* InPd2 [No. 62], (100) facet, 5.6 Å thick film: WC (remark: doubtful) density of states within about 0.2 eV of the Fermi level 0.543 states/eV per atom
* Nb6Ni7 [R-3m], (10-11) surface, 4.1 Å film: HISS work function 4.04 eV
* BaEuFe2O5 [No. 123], neutral Va_O defect (site 2 of 2), vs. pure elements, 36 atoms/cell: DFT-PBEsol (remark: not the ground state) defect formation energy 3.83 eV
* AuCa2Pd [No. 225], (110) facet, 10.0 Å thick film: BEEF-vdW work function 3.02 eV
* InScSe3Zn [No. 63]: HISS computed smallest direct gap 2.360 eV
* ordered Mg0.25Zn0.75Te [No. 156], (11-20) facet, 6.5 Å thick film: PET-OMAD-S+D3(BJ) (machine-learned potential) surface energy 0.53 J/m²
* rock-salt ZrC [Fm-3m]: DFT (LDA) density of states within about 0.4 eV of the Fermi level 0.160 states/eV per atom
* Ag2GaSnSr [No. 107]: r2SCAN+SOC density of states within about 0.4 eV of the Fermi level 0.406 states/eV per atom
* Au4PtSc5 [No. 123], (101) facet, 9.9 Å thick film: DFT-HSE06 (remark: doubtful: it includes the strain energy of another functional's geometry) surface energy 1.52 J/m²
* AgFeO2 [No. 15], (001) facet, 5.0 Å thick film: DFT-PBEsol work function 4.57 eV
* NiPd2 [No. 71]: HISS net moment 0.58 μB per atom
* BaLa2S5Zn [No. 140], Ce_La defect, site fraction 1/8: DFT-PBEsol computed widest gap near the Fermi level 1.258 eV, computed gap between filled and empty levels 0.000 eV
* Ca2TiO4 [Fddd], neutral Ti vacancy, 28-atom cell, from the pure elements: MACE-MPA-0 (machine-learned potential) defect formation energy 14.64 eV
* ordered La2Br2.5Cl0.5 [No. 12]: DFT-PBEsol density of states within about 0.2 eV of the Fermi level 0.473 states/eV per atom
* Sc2In2TeSe3 [R3m]: DFT-r2SCAN mean electron mass 0.42 electron masses
* Ag2AsAu2F [No. 43], (010) facet, 7.1 Å thick film: GAM computed smallest direct gap 0.590 eV
* Mn3Al8CdSi [Cm], middle pair: MACE-MPA-0 (machine-learned potential) interaction energy of the pair (negative for attraction) 0.166 eV
* GeSSeSn [No. 7]: r2SCAN+rVV10 mean electron mass 0.33 electron masses
* HfPtZn [No. 63]: DFT-PBEsol density of states within about 0.2 eV of the Fermi level 0.414 states/eV per atom, shear modulus (Hill average) 59.68 GPa, Young's modulus (Hill average) 160.9 GPa, Poisson's ratio (Hill average) 0.348, longitudinal speed of sound in a polycrystal 4.193 km/s, transverse speed of sound in a polycrystal 2.025 km/s
* HSSc [No. 187], (11-20) facet, 6.9 Å thick film: DFT (LDA) ionization potential 5.51 eV
* CaP [No. 189], Te_P defect (site 1 of 2), site fraction 1/18: DFT-PBEsol (remark: doubtful) substitution energy 0.48 eV
* GaO6Sc3 [No. 148], Sn_Ga defect (site 1 of 2), site fraction 1/4: DFT-PBEsol substitution energy 3.37 eV
* CaPZn [No. 12], (100) facet, 9.6 Å thick film: N12 surface energy 1.00 J/m²
* La2NaO6Ta [No. 146], N_O defect (site 1 of 2), site fraction 1/24: DFT-PBEsol substitution energy 5.45 eV
* Cu16Rh4Ta3Ti [No. 215]: PET-OMat-S (machine-learned potential) energy of formation -0.12 eV per atom
* O4SiSr2 [No. 11]: DFT-HSE06 volume 14.9 Å³ per atom
* CdHg2S3 [Cc], (010) surface, 6.2 Å film: PBEsol+D3(BJ) computed band gap 1.10 eV
* Al2Ba12Zn [No. 87]: DFT-r2SCAN density 3.751 g/cm³, mean distance to the nearest neighbour 3.518 Å, lattice constant a 11.04 Å, lattice constant c 12.83 Å, mean distance from Al to its 8 nearest neighbours 3.527 Å, mean distance from Zn to its 8 nearest neighbours 3.519 Å
* Ta [Im-3m]: DFT-r2SCAN volume 18.1 Å³ per atom [expt.: volume = 18.01 Å³/atom (diffraction)]
* BaCuPt [No. 187], La_Ba defect, site fraction 1/8: DFT-r2SCAN density of states within about 0.4 eV of the Fermi level 0.397 states/eV per atom
* ordered Al0.75In0.25Se [No. 8]: rev-vdW-DF2 (remark: doubtful) mean electron mass 0.47 electron masses
* BaMgO8S2 [No. 148], Se_S defect, site fraction 1/8: DFT-HSE06 computed widest gap near the Fermi level 7.048 eV, computed gap between filled and empty levels 7.048 eV